HSEsol run on alpha-titanium aluminum carbide 312 finished: B_0 = 184 GPa [measured: bulk modulus 165 GPa (295 K)]
r²SCANh, Reuss's bound, as under hydrostatic pressure run on calcite calcium carbonate in R-3c finished: B_0 = 80 GPa [measured: bulk modulus 76.8 GPa (calcite, isotropic polycrystal average)]
OFR2, Reuss's bound, as under hydrostatic pressure run on berndtite (tin(IV) sulfide) in P-3m1 finished: B_0 = 16 GPa [measured: bulk modulus 27.9 GPa]
SCAN, Reuss's bound, as under hydrostatic pressure run on strontianite (SrCO3) in Pnma finished: B_0 = 61 GPa [measured: bulk modulus 59 GPa (strontianite (aragonite type), single crystal, 298 K, adiabatic, aggregate from single-crystal stiffnesses, Brillouin spectroscopy)]
HSEsol run on orthorhombic CaZn2 in Imma finished: B_0 = 48 GPa
revPBE run on AlB2-type magnesium diboride finished: B_0 = 143 GPa [measured: bulk modulus 151 GPa (X-ray powder diffraction in diamond anvil cell)]
r²SCANh run on KI in Fm-3m finished: B_0 = 12 GPa [measured: bulk modulus 12.4 GPa (NaCl type, mean cation polyhedral modulus, equals crystal's by symmetry)]
PBE+D3 run on magnetite (Fe3O4) in Fd-3m (remark: D3 may have made this false) finished: B_0 = 175 GPa [measured: bulk modulus 187 GPa (magnetite, spinel, 298 K, isothermal, K' fixed at 4, high-pressure X-ray diffraction)]
r²SCAN+rVV10 run on B2 TiCo in Pm-3m finished: B_0 = 165 GPa [measured: bulk modulus 154 GPa]
PBE0 run on scheelite gadolinium lithium fluoride finished: B_0 = 81 GPa [measured: bulk modulus 76 GPa (Birch-Murnaghan fit)]
AM05, Reuss's bound, as under hydrostatic pressure run on dolomite calcium magnesium carbonate finished: B_0 = 85 GPa [measured: bulk modulus 94 GPa (single crystal, single-crystal X-ray compression)]
PBEsol run on cubic nickel(II) oxide (NiO) in Fm-3m finished: B_0 = 223 GPa [measured: bulk modulus 199 GPa (halite, static compression)]
RPBE run on hexagonal Ti2GaN in P6_3/mmc finished: B_0 = 148 GPa [measured: bulk modulus 189 GPa (anvil cell compression)]
PET-OMAD, Reuss's bound at 300 K, on a structure that the potential relaxed and DFT didn't run on C14 TiCr2 finished: B_0 = 182 GPa [measured: bulk modulus 159 GPa (C14)]
r²SCAN+D4, under hydrostatic pressure run on zircon-type terbium orthophosphate finished: B_0 = 154 GPa
PBE0 run on beta-FeB in Pnma finished: B_0 = 171 GPa [measured: bulk modulus 248 GPa (powder, X-ray diffraction in a diamond anvil cell to 24 GPa)]
rVV10 run on KTP-type rubidium titanyl phosphate finished: B_0 = 84 GPa
PBEsol run on chalcopyrite zinc tin arsenide finished: B_0 = 61 GPa
B3LYP run on cubic potassium niobium oxide finished: B_0 = 190 GPa [measured: KNbO3 (Amm2): bulk modulus 142 GPa (high-pressure X-ray diffraction)]
r²SCAN+U, Reuss's bound, as under hydrostatic pressure run on szomolnokite (FeSO4·H2O) in C2/c finished: B_0 = 47 GPa [measured: bulk modulus 45.2 GPa (high-pressure XRD)]
vdW-DF-cx, Reuss's bound, as under hydrostatic pressure run on manganese metasilicate clinopyroxene finished: B_0 = 71 GPa [measured: bulk modulus 102 GPa (clinopyroxene P21/c)]
BLYP run on AlB2-type ZrB2 in P6/mmm finished: B_0 = 221 GPa [measured: bulk modulus 240.1 GPa (single crystal, 300 K, rectangular parallelepiped resonance)]
optB88-vdW, Reuss's bound, as under hydrostatic pressure run on brucite magnesium dihydroxide finished: B_0 = 46 GPa [measured: bulk modulus 39.6 GPa (brucite (CdI2-type, trigonal), 300 K, synchrotron powder X-ray diffraction under pressure)]
r²SCAN+D4, under hydrostatic pressure run on orthorhombic perovskite lanthanum gallate finished: B_0 = 182 GPa [measured: bulk modulus 165 GPa (second-order Birch-Murnaghan fit to published V-P data)]